Calculated properties

r2SCAN+rVV10 gives ZrV2S4Se2 (space group P-3m1, #164) (-0.75% (0001) biaxial strain) a calculated Eg of 0.00 eV.
GGA-PBEsol gives KSnAs (space group P3m1, #156) an effective mass of electrons of 0.09 m0.
r²SCAN predicts that K2Na2GeO4 (space group C2/m, #12) has a lowest Γ-point phonon frequency excluding acoustic modes (imaginary reported as negative) of -181.1 cm⁻¹.
DSH predicts that CsNaCdSe2 (space group I-4m2, #119) has a calculated Eg (direct) of 2.810 eV.
DD-RSH-CAM+SOC predicts that RuC4O4 (space group Ibam) has a calculated Eg (direct) of 4.307 eV.
LDA gives InPbS3 (space group P-31m, #162) (remark: doubtful: it includes the strain energy of another functional's geometry) a formation enthalpy of -0.33 eV/atom.
GGA-PBEsol predicts that SrCuGe (space group P6_3/mmc, #194) has a density of electronic states g(E) within roughly 0.2 eV on either side of the Fermi level of 0.803 states/eV per atom, an intraband plasma frequency ωp (isotropic average) of 4.715 eV, an intraband plasma frequency ωp (E ∥ ab) of 5.705 eV, an unscreened plasma frequency along c of 1.265 eV, an orientation-averaged ρλ product of 13.53 10⁻¹⁶ Ω m² and a (ρλ)_ab of 9.545 10⁻¹⁶ Ω m².
PET-OMat-S (machine-learned potential) predicts that Li3TaO4 (space group I-42m, #121) has a mean atomic volume of 11.8 A^3/atom. As measured, Li3TaO4 (C2/c) has a volume of 9.43 Å³/atom (293 K, diffraction).
r²SCAN predicts that Ag2HgSiS3Te (space group Cm, #8) has a mean atomic volume of 24.3 A^3/atom.
r²SCAN gives CuIn (space group P63/mmc) (+3% uniaxial strain along [1-100], other dimensions held) a lowest Γ-point phonon frequency excluding acoustic modes (imaginary reported as negative) of 94.35 cm⁻¹.
HSEsol+SOC predicts that AuPd (space group P3m1) has a calculated Eg of 0.00 eV.
PET-MAD-S 1.6+D3(BJ) (machine-learned potential) predicts that Ba4Zn2As3P (space group Cm, #8) has a formation enthalpy of -1.18 eV/atom.